crystal & space group & method & atomic volume [Å³/atom] & experiment \\
\hline
Zr$_2$PdSi$_2$ & Immm & CHGNet 0.3.0 (machine-learned potential) & 17 & - \\
Cr$_2$B$_3$ & Cmcm & r²SCAN & 8 & volume = 8.10 Å³/atom (diffraction) \\